{"compound": "LiGe₂", "space_group": "R3̄m", "system": "uniaxially strained by +2% along [0001]", "method": "PET-MAD-S 1.6 (machine-learned potential)", "V/N [Å^3/atom]": 20.4}
{"compound": "Mn₂SeTe", "space_group": "Pmmn", "method": "SevenNet-l3i5 (machine-learned potential)", "remark": "not the ground state", "VRH shear modulus G [GPa]": 28.80, "VRH Young's modulus [GPa]": 70.81, "Hill-averaged Poisson ratio": 0.229, "polycrystalline P-wave velocity [km s⁻¹]": 3.705, "S-wave velocity of the polycrystalline material [km s⁻¹]": 2.196, "Debye temperature ΘD from the average sound velocity [K]": 258.4}
{"compound": "Hf7W6O30", "space_group": "P3", "method": "BLYP", "V/N [Å^3/atom]": 14.5}
{"compound": "VPtSSe₃", "space_group": "P3m1", "method": "LDA", "D(E) averaged from about 0.2 eV below to about 0.2 eV above EF [states/eV per atom]": 0.466, "electron spin polarization in an energy window around EF [%]": 71.05, "largest atomic spin magnetic moment [Bohr magnetons]": 1.215}
{"compound": "Pt3Fe3Cu2", "space_group": "Cmmm", "method": "LDA", "net magnetization [μB/atom]": 1.25}
{"compound": "Sc₄ZrFe₅", "space_group": "P4/mmm", "system": "6 GPa", "method": "MS-PBEl", "D(E) averaged from about 0.2 eV below to about 0.2 eV above EF [states/eV per atom]": 0.809, "largest atomic spin magnetic moment [Bohr magnetons]": 2.014}
{"compound": "KZnN3O6", "space_group": "R3", "method": "SevenNet-l3i5 (machine-learned potential)", "VRH shear modulus G [GPa]": 11.18, "VRH Young's modulus [GPa]": 29.15, "second-order elastic constant C11 [GPa]": 40.39, "second-order elastic constant C12 [GPa]": 14.98, "second-order elastic constant C13 [GPa]": 17.61, "second-order elastic constant C33 [GPa]": 42.13}
{"compound": "Y₂H₂FBr₃", "space_group": "P3m1", "method": "PET-MAD-S 1.6+D3(BJ) (machine-learned potential)", "remark": "without LO-TO splitting", "highest optical phonon frequency at Γ [cm-1]": 1281}
{"compound": "Nb12WO33", "space_group": "C2", "system": "+0.5% biaxial strain in the (100) plane", "method": "HSE06", "longest Nb bond length in the first coordination shell [Å]": 2.282, "εzz (z normal to the (100) plane) [%]": -0.522}
{"compound": "B2 LuZn", "space_group": "Pm3̄m", "system": "under biaxial strain of -2.4% in the (001) plane", "method": "rev-vdW-DF2", "V/N [Å^3/atom]": 20.3, "experiment": "unstrained LuZn (Pm-3m): volume = 21.27 Å³/atom (diffraction)"}
{"compound": "V2MoGe", "space_group": "Ama2", "system": "on the lattice of V2MoSi", "method": "r²SCAN", "computed Eg [eV]": 0.00}
{"compound": "Cd3Zn8", "space_group": "C2/m", "method": "PET-OMat-S (machine-learned potential)", "incompressibility [GPa]": 52}
{"compound": "Co₃Zn₂Sn", "space_group": "P3̄m1", "method": "AM05", "computed Eg [eV]": 0.00}
{"compound": "TiCu₂Pt", "space_group": "P4/mmm", "method": "PET-OMat-S (machine-learned potential)", "V/N [Å^3/atom]": 14.0}
{"compound": "K₂ZrCu₂S₄", "space_group": "C2/m", "method": "HSE06", "ΔEf [eV atom⁻¹]": -1.24}
{"compound": "Nb₅Te₂", "space_group": "I4/mmm", "system": "ε_biax = +2% in the (001) plane, all other strains zero", "method": "vdW-DF-cx", "D(E) averaged from about 0.2 eV below to about 0.2 eV above EF [states/eV per atom]": 0.872}
{"compound": "Sn₂WMoSe₈", "space_group": "P3m1", "method": "r2SCAN+rVV10", "D(E) averaged from about 0.4 eV below to about 0.4 eV above EF [states/eV per atom]": 0.188}
{"compound": "FeSnPb", "space_group": "Ima2", "system": "no spin", "method": "GGA-PBEsol", "D(E) averaged from about 0.4 eV below to about 0.4 eV above EF [states/eV per atom]": 1.264, "ΔE relative to the FM-initialized calculation [meV per Fe atom]": 257.5}
{"compound": "LaLuO₃", "space_group": "Imma", "method": "r²SCAN", "ΔEf [eV atom⁻¹]": -3.80}
{"compound": "stannite Cu₂FeSnS₄", "method": "GGA-PBEsol", "remark": "not the ground state", "net magnetization [μB/atom]": 0.47}
{"compound": "AsO₂", "space_group": "C2/m", "method": "HSE06+D3", "density [g/cm^3]": 4.601, "mean nearest-neighbor separation [Å]": 1.685, "a [Å]": 11.50, "b [Å]": 3.149, "lattice parameter c [Å]": 9.840, "interaxial angle β in the conventional cell [°]": 120.0}
{"compound": "In2SSeTe", "space_group": "Pm", "method": "HSE06+D3(BJ)", "computed minimum direct band gap [eV]": 0.989, "hole conductivity effective mass (directional harmonic mean) [m_0]": 0.451}
{"compound": "Au₂ZnSiS₄", "space_group": "Pc", "method": "r²SCAN", "mean distance d_avg of the 4 nearest atoms from the Au site [Å]": 2.711}
{"compound": "CaPdPtGe₂", "space_group": "I4̄m2", "method": "r²SCAN", "D(E) averaged from about 0.2 eV below to about 0.2 eV above EF [states/eV per atom]": 0.499}
{"compound": "In₂Ga₂SeTe₃", "space_group": "R3m", "system": "under biaxial strain of -3.6% in the (0001) plane", "method": "SevenNet-l3i5 (machine-learned potential)", "strain energy per atom [meV/atom]": 14.62, "mean in-plane stress σ∥ (positive = tensile) [GPa]": -2.396}
{"compound": "ScZr₂As", "space_group": "Cmcm", "method": "r²SCAN", "a [Å]": 3.607, "b [Å]": 10.65, "lattice parameter c [Å]": 8.763, "density [g/cm^3]": 5.964, "mean nearest-neighbor separation [Å]": 2.774}
{"compound": "Rb2AgRhF6", "space_group": "Fm-3m", "method": "TASK", "remark": "doubtful", "hole conductivity effective mass (directional harmonic mean) [m_0]": 7.353}
{"compound": "Cs₂KTiF₆", "space_group": "Fm3̄m", "system": "under biaxial strain of -0.75% in the (111) plane", "method": "MS-PBEl", "net magnetization [μB/atom]": 0.10}
{"compound": "zircon-type YVO₄", "system": "under biaxial strain of -2% in the (100) plane", "method": "GGA-PBEsol", "hole conductivity effective mass (directional harmonic mean) [m_0]": 4.071, "mean in-plane stress σ∥ (positive = tensile) [GPa]": -7.360}
{"compound": "WIr₈", "space_group": "I4/mmm", "method": "LDA", "remark": "doubtful: it includes the strain energy of another functional's geometry", "ΔEf [eV atom⁻¹]": -0.16}
{"compound": "Sc₂ZnGeO₅", "space_group": "P3m1", "method": "r2SCAN+rVV10", "ΔEf [eV atom⁻¹]": -2.53}
{"compound": "Ba₂Zn₇Tl", "space_group": "P4̄m2", "method": "PET-OMat-S (machine-learned potential)", "V/N [Å^3/atom]": 24.1}